DFT results

DFT-r2SCAN predicts that Na₃S₂O (P3, No. 143) has a formation energy of -1.11 eV per atom.
DFT-r2SCAN predicts that a (110)-oriented surface of CoPtAl₂ (P4/mmm, No. 123) (8.5 Å slab) (remark: doubtful) has a work function of 4.89 eV.
DFT-PBEsol gives PbSi₂Ge₃ (Imm2, No. 44) a formation energy of 0.14 eV per atom.
HSE06@PBE gives the (110) surface of AlSb (F-43m) (8.8 Å film) an ionization energy of 5.19 eV. Experimentally, it has an ionisation energy of 5.22 eV ((110) face).